Calculated properties

According to MACE-MPA-0 (machine-learned potential), SrMgNb2O6 [P4/mmm] has an average volume per atom of 13.2 Å³ per atom.
According to SevenNet-0 (machine-learned potential), BaCuGaP2 [I-4m2] (-1% uniaxial strain along [100]) has an average volume per atom of 20.9 Å³ per atom.
At the PBE level, CsLaSn2O6 [I-42m] shows an average volume per atom of 14.8 Å³ per atom.
At the PET-OMAD-S (machine-learned potential) level, ordered Mg0.25Zn0.75O [Amm2] (+2% uniaxial strain along [100]) shows an average volume per atom of 12.4 Å³ per atom.
According to PBE, Ca2AgSn [Amm2] has an average volume per atom of 29.1 Å³ per atom.
At the PBEsol level, Bi2O2Se [I4/mmm] shows an average volume per atom of 18.2 Å³ per atom. Experiment gives it a volume of 18.49 Å³/atom (diffraction).
According to MACE-MPA-0 (machine-learned potential), Mn2CoNiSb2 [R3m] (at 3 GPa) has an average volume per atom of 16.6 Å³ per atom.
At the r²SCAN+rVV10 level, WO2 [P63/mmc] shows an average volume per atom of 11.3 Å³ per atom. In experiments on WO2 (P21/c), the volume is 11.09 Å³/atom (diffraction).
At the r2SCAN level, TaSi [P63/mmc] (at 3 GPa) shows an average volume per atom of 20.2 Å³ per atom.
At the PBE level, anosovite-type tantalum(V) nitride (-0.8% biaxial strain in the (001) plane) shows an average volume per atom of 12.9 Å³ per atom. In experiments on unstrained Ta3N5 (Cmcm), the volume is 12.73 Å³/atom (diffraction).
According to PBE, BVO4 [I-4] (at 4 GPa) has an average volume per atom of 12.6 Å³ per atom.
At the r2SCAN level, fcc gold shows an average volume per atom of 17.6 Å³ per atom. Measurements on it find a volume of 16.88 Å³/atom (293 K, diffraction).